intermetallic Ti2TaNbCu8 (C2/m) (-1% (010) biaxial strain) was studied in PET-OMAD-S (machine-learned potential), where its mean atomic volume equals 12.9 Å³/atom.
When RbAu (Pm-3m) is measured, the volume is 34.41 Å³/atom (293 K, diffraction). rubidium auride (Fm-3m) was studied in PBEsol, where its mean atomic volume equals 40.6 Å³/atom.